hybrid DFT (HSE06) predicts that tetragonal Ag2BeSnS4 (I-42m) has an optical birefringence at a wavelength of 248 nm based on the HSE06 electronic structure of 0.172 and an index of refraction at λ = 248 nm (HSE06) of 2.95.
DFT (r2SCAN) gives monoclinic Ca2TbRuO6 (P2_1/c) a density of 5.65 g/cm³ and a signed distance to the hull of all other phases (positive above) of 14 meV per atom.
r2SCAN+rVV10 predicts that CaSb3O6 (R-3) has a magnetization M of 0.00 μ_B/atom.
r2SCAN+rVV10 predicts that KCeAuS3 (Cmcm) has a formation enthalpy of -1.46 eV atom⁻¹.
DFT (r2SCAN) gives trigonal In6Si2O7 (P-3) a density of 4.91 g/cm³, a signed distance to the hull of all other phases (positive above) of 106 meV per atom and an E_coh per atom of 4.64 eV atom⁻¹.
hybrid DFT (HSE06) predicts that monoclinic Ag2PbO2 (C2/c) has a calculated bandgap of 2.25 eV.
DFT (r2SCAN) gives monoclinic Tb5AsSe5 (C2/m) a G of 43 GPa and a Young's modulus of 108 GPa.
r2SCAN+rVV10 predicts that rhombohedral TeO3 (R-3c) (temperature: 300) has a phonon thermal conductivity κ_ph in the direction where it is highest, from the Boltzmann equation with r2SCAN at room temperature of 84.42 W/(m·K), a Tr(κ_L)/3 of the isotopically pure material at room temperature (BTE, r2SCAN functional) of 66.37 W/(m·K), a relative weight of four-phonon processes in the scattering of heat-conducting phonons at room temperature (r2SCAN Boltzmann transport) of 2.0 %, a r2SCAN BTE mean free path Λ_50 at 50% thermal conductivity accumulation at room temperature of 99.0 nm, a lattice thermal conductivity along the a axis at room temperature from the Boltzmann transport equation with r2SCAN of 53.43 W/(m·K) and a κ_L along b at room temperature (r2SCAN, phonon BTE) of 53.43 W/(m·K).
Boltzmann equation in r2SCAN+rVV10, with Cd's mass set to 65.4 gives tetragonal CdMnAl4S8 (P-4) (temperature: 300, mass of: Cd, mass: 65.4) (remark: without scattering by spins) a phonon thermal conductivity along the b axis at room temperature from r²SCAN Boltzmann transport calculations with the mass of one atomic species modified of 7.84 W/(m·K) and a r²SCAN Boltzmann transport lattice thermal conductivity κ_lat along c at room temperature with an artificial mass for one element of 7.92 W/(m·K).
DFT (PBEsol) predicts that tetragonal Zr4TaC4 (I4/m) has a magnetization M of 0.00 μ_B/atom.
DFT (r2SCAN) gives orthorhombic Mn2Pt5Zn (Pbam) a density of 16.21 g/cm³, a signed distance to the hull of all other phases (positive above) of 4 meV per atom, an E_coh per atom of 5.14 eV atom⁻¹ and a density of states at the Fermi level of 0.39 per eV per atom.
DFT (r2SCAN) predicts that Y10Ga3Bi3 (P-62m) (remark: the magnetic order is undecided) has a magnetization M of 0.06 μ_B/atom.
DFT (r2SCAN) gives rhombohedral MgHfO3 (R3c) a formation enthalpy of -3.44 eV atom⁻¹.
DFT (r2SCAN) gives hexagonal K2NaAs (P6_3/mmc) a clamped-ion permittivity ε_∞ computed with the r2SCAN functional of 6.15.
r2SCAN+rVV10 predicts that tetragonal MgBeSn2P4 (I-4) has a formation enthalpy of -0.32 eV atom⁻¹.
perturbation theory (r2SCAN) predicts that Cu2CdGeTeS3 (Cm) has a high-frequency dielectric constant ε_∞ used in the AMSET calculation of 9.5.
DFT (r2SCAN) gives the (2 1 1) cubic MoIr7 surface (Fm-3m) a surface energy of 3.05 J m-2.
strained cells' levels (r2SCAN, without spin-orbit coupling) gives orthorhombic Cu2HgSiS4 (Pmn2_1) a deformation potential Ξ of the conduction band of 5.4 eV.
r2SCAN, with a whole hole gives tetragonal MgGa2SnN4 (I-42m) (element: N, hole: whole) a N K-edge E_0 (first inflection, FCH) of 398.0 eV, a photon energy of the first N K-edge NEXAFS peak (FCH) of 400.5 eV, a full-core-hole (FCH) N 1s photoabsorption cross section at the lowest-energy peak of 1.650 Mb and a photon energy of the most intense N 1s NEXAFS resonance with a full core hole of 400.5 eV.
r2SCAN+rVV10 gives rhombohedral Li3InGe (R3m) a magnetization M of 0.00 μ_B/atom.
DFT (r2SCAN) predicts that monoclinic PaHfCo2 (P2_1/m) has a formation enthalpy of -0.30 eV atom⁻¹.
hybrid DFT (HSE06) predicts that monoclinic Hg3SeS2 (Cc) (temperature: 300) (remark: k-mesh untested) has a lattice thermal conductivity (LTC) along the highest-LTC direction, HSE06-BTE, 300 K of 0.93 W/(m·K), an average isotopically pure lattice thermal conductivity at room temperature (BTE, HSE06) of 0.83 W/(m·K), a phonon thermal conductivity along a at room temperature from the BTE with HSE06 force constants of 0.80 W/(m·K), a κ_ph,b (300 K, HSE06 BTE) of 0.76 W/(m·K) and a component of the lattice thermal conductivity tensor along c at room temperature (DFT-HSE06, BTE) of 0.87 W/(m·K).
hybrid DFT (HSE06) predicts that ilmenite MgTiO3 (temperature: 300) has a component of the lattice thermal conductivity tensor along c at room temperature (DFT-HSE06, BTE) of 10.47 W/(m·K). In experiments on MgTiO3 (R-3), the thermal conductivity is 7.53 W/(m K) (commercial dielectric ceramic grade).
hybrid DFT (HSE06) predicts that monoclinic Bi2(SeO3)3 (P2_1/c) has a calculated bandgap of 4.78 eV.
DFT (r2SCAN) gives monoclinic Sc3Te2Se2 (C2/m) an average volume per atom of 25.7 Å^3/atom.
hybrid DFT (HSE06) predicts that monoclinic MgCrO4 (C2/m) has an average volume per atom of 12.4 Å^3/atom. Measurements on MgCrO4 (C2/m) find a volume of 12.47 Å³/atom (diffraction).
hybrid DFT (HSE06) gives Ba2Si (Pnma) an average volume per atom of 38.6 Å^3/atom.
hybrid DFT (HSE06) predicts that hexagonal Ba4Nb2O9 (P6_3/m) has a calculated minimum direct energy gap of 5.16 eV.
r2SCAN+U, with PBEsol+U's ε∞ gives orthorhombic KCaV2F9 (C222_1) a highest zone-centre phonon wavenumber with the longitudinal-optical (LO) correction of 651 cm^-1.
DFT (r2SCAN) gives cubic Tb4GaS3 (Pm-3m) a r2SCAN resistivity of a square wire of width 8 nm at room temperature, including any spin-orbit correction of 39.2 uOhm cm, a Drude scattering time τ at room temperature of 19.9 fs, a phonon-limited resistivity at 77 K from the Ziman formula (r2SCAN, including any spin-orbit correction) of 3.23 uOhm cm, a ħω_p (r²SCAN) of 3.55 eV, a temperature coefficient of the phonon-limited resistivity at room temperature (r2SCAN, with any spin-orbit correction) of 0.362 % per K and a r2SCAN electrical resistivity anisotropy ratio (max/min, including any SOC correction) of 1.00.
Boltzmann equation in the hybrid HSE06+D3 gives Ge2Te3 (C2/m) (temperature: 300) (remark: relaxed again to an a axis 11% shorter than its try's) a direction-averaged lattice thermal conductivity κ_lat at room temperature from the HSE06 phonon BTE of 0.71 W/(m·K), a lowest principal lattice thermal conductivity κ_lat at room temperature with the HSE06 hybrid functional of 0.44 W/(m·K), a maximum-to-minimum directional phonon thermal conductivity ratio at room temperature from HSE06 of 2.1, a mean fractional phonon linewidth ⟨Γ/ω⟩ at room temperature from HSE06 of 2.4 % and a HSE06 BTE fraction of phonon thermal conductivity arising from intermode tunneling at room temperature of 12.29 %.
r2SCANh predicts that orthorhombic SrIn2Se4 (Fddd) has a calculated bandgap of 2.72 eV.